DFT results

Calculations on InGa2AlO6 (P-1, No. 2) (temperature: 300) with r2SCAN yield a largest eigenvalue of κ_lat (r2SCAN, phonon BTE, T = 300 K) of 16.21 W m-1 K-1, a direction-averaged phonon thermal conductivity of the isotopically pure crystal at 300 K from the Boltzmann transport equation with r2SCAN of 12.79 W m-1 K-1, a four-phonon contribution to the total scattering rate of heat-carrying phonons at 300 K (BTE, r2SCAN) of 3.0 %, a κ-weighted median phonon MFP (r2SCAN, BTE, 300 K) of 101.9 nm, a lattice thermal conductivity along the a axis at 300 K from the Boltzmann transport equation with r2SCAN of 16.14 W m-1 K-1 and a κ_ph(300 K) parallel to b from the Peierls–Boltzmann equation at the r²SCAN level of 11.07 W m-1 K-1.

With Boltzmann equation in PBEsol, we obtain for Cu2GaAlO4 (P-3m1, No. 164) (temperature: 300) a PBEsol-BTE ⟨κ_lat⟩ at 300 K of 36.53 W m-1 K-1, a phonon thermal conductivity κ_ph in the direction where it is lowest, from the Boltzmann equation with the PBEsol functional at 300 K of 30.36 W m-1 K-1, a lattice thermal conductivity anisotropy κ_max/κ_min at 300 K (PBEsol, BTE) of 1.61, a PBEsol-BTE average phonon linewidth normalized by frequency at 300 K of 1.90 % and a κ_C/(κ_P + κ_C) at T = 300 K (PBEsol phonon BTE) of 1.00 %.

With HSE06, we obtain for K3AsSe4 (Pnma, No. 62) a cell volume per atom of 33 Å^3/atom.

With r2SCAN, we obtain for Mg(SH)I (P6_3mc, No. 186) a G of 9 GPa and a Young's modulus of 24 GPa.

With a photodiode's simulation (drift-diffusion, with HSE06's gap and AMSET on r2SCAN's bands), we obtain for osarsite (OsAsS) (P2_1/c, No. 14) a bandwidth × quantum efficiency of 0.00 GHz and a QE at 670 nm of 0.00 %.

With r2SCANh, we obtain for MgHg2O3 (Cmc2_1, No. 36) a cell volume per atom of 15 Å^3/atom.

With r2SCAN+rVV10, we obtain for Sc4SiTe3 (P2/c, No. 13) a cell volume per atom of 24 Å^3/atom.

Calculations on SrCuScS3 (Cmcm) with r2SCAN yield a largest eigenvalue of κ_lat (r2SCAN, phonon BTE, T = 300 K) of 4.04 W m-1 K-1.

With r2SCAN, we obtain for Ca2RuGe2 (C2/m, No. 12) a bulk modulus B of 65 GPa.

With r2SCAN+rVV10, we obtain for the (010) facet of Pd2Te (Pnma, No. 62) a surface energy γ of 0.5 J/m^2.

Calculations on the (123) facet of Co5Ga6 (Immm, No. 71) with r2SCAN yield a work function Φ of 4.7 eV.

Calculations on LaFeGe3 (I4mm, No. 107) with Meep, on r2SCAN yield a WGP extinction ratio at 365 nm of 34.7 dB and a transmittance of the wire-grid polariser at a wavelength of 365 nm of 65 %.

With DD-r2SCANH, we obtain for β-sodium metaaluminate a computed bandgap energy of 8.1 eV.

With r2SCAN+U, we obtain for ScV2O6 (Cm, No. 8) (remark: without LO-TO splitting) an ω_max(Γ) of 896 cm⁻¹.

Calculations on La2Cu2O5 (Pbam, No. 55) with r2SCAN+U yield a cell volume per atom of 12 Å^3/atom. When La2Cu2O5 (Pbam) is measured, the volume is 12.44 Å³/atom (10 K, diffraction).

Calculations on Y4InTe3 (Cmmm, No. 65) with r2SCAN+rVV10 yield an enthalpy of formation of -1.3 eV/atom.

With r2SCAN, we obtain for RuZn5 (Immm, No. 71) a density ρ of 8.73 g/cm³, a decomposition energy (negative if stable) of 28 meV atom⁻¹, a cohesive energy of 2.41 eV/atom and an electronic DOS g(E_F) of 0.31 per eV per atom.

With G0W0 from r2SCAN, we obtain for Mg2GeSiN4 (Pmn2_1, No. 31) (start: r²SCAN) a lowest direct bandgap relative to the fundamental bandgap (one-shot GW from r2SCAN) of 0.00 eV.

Calculations on NaSm3Ti2Sb2O14 (P2/c, No. 13) with r2SCAN yield a G of 101 GPa and a Young's modulus of 254 GPa.

With Boltzmann equation in r2SCAN+U, we obtain for MgV5O10 (P1, No. 1) a relative contribution of phonon coherences to the lattice thermal conductivity at 300 K (BTE, r2SCAN+U) of 19.51 % and a mean fractional phonon linewidth ⟨Γ/ω⟩ at T = 300 K from r²SCAN+U of 4.2 %.

With r2SCAN, we obtain for Zr5AlSb3 (P6_3/mcm, No. 193) a bulk modulus B of 118 GPa.

Calculations on SrLa4Te5 (I4/m, No. 87) with r2SCAN+rVV10 yield an enthalpy of formation of -1.9 eV/atom.

With rev-vdW-DF2, we obtain for CaAs (P-62m) a cell volume per atom of 26 Å^3/atom. Experimentally, it has a volume of 26.39 Å³/atom (diffraction).

With r2SCAN, we obtain for CaZn5 (P6/mmm, No. 191) an enthalpy of formation of -0.3 eV/atom. In experiments on it, the formation enthalpy is -33 kcal/mol, or -0.239 eV/atom (hexagonal, 298 K).

Calculations on SrPd6Sn4 (P-6m2, No. 187) with PBEsol yield a G of 24 GPa and a Young's modulus of 69 GPa.

With r2SCAN, we obtain for Hf3C2O (C2/m, No. 12) a hyperbolic bandwidth of 0.00 eV, a chroma C* of 28, a color coordinate L* of 74, an a* (+ red, − green) of 6, a CIELAB b* of 27 and a minimum plasma energy over polarizations of 3.88 eV.

With HSE06, we obtain for Cl (chlorine) (Cmce, No. 64) a net magnetic moment μ of 0.0 Bohr magnetons per atom.

Calculations on Hf3CN2 (Immm, No. 71) with the bands' velocities (r2SCAN, with PBEsol's spin-orbit correction) yield a ħω_p (r²SCAN) of 7.15 eV.

With r2SCAN+rVV10, we obtain for Cu2ZnGeTe2Se2 (C2, No. 5) a cell volume per atom of 24 Å^3/atom.

Calculations on Cu2ZrSe3 (C2/m, No. 12) (temperature: 300) with HSE06 yield a HSE06 BTE lattice thermal conductivity κ_L in the best-conducting direction at 300 K of 1.37 W m-1 K-1, a mean lattice contribution to the thermal conductivity at 300 K with all elements monoisotopic (Boltzmann equation, HSE06) of 1.08 W m-1 K-1, a four-phonon scattering fraction for heat-carrying phonons at 300 K (BTE, HSE06) of 22.4 %, a phonon mean-free-path at a normalised accumulated thermal conductivity of 0.5 at 300 K (Peierls–Boltzmann equation, HSE06) of 21.2 nm, an a-axis lattice thermal conductivity at 300 K (BTE, HSE06) of 1.04 W m-1 K-1 and a b-axis lattice thermal conductivity at 300 K (HSE06, phonon BTE) of 1.37 W m-1 K-1.

Calculations on Li11Mn13O32 (C2/m) with r2SCAN+U (remark: the magnetic order is undecided) yield a net magnetic moment μ of 0.7 Bohr magnetons per atom.

Calculations on Zr3Co4Ge2Si2 (Immm, No. 71) with r2SCAN yield a G of 110 GPa and a Young's modulus of 268 GPa.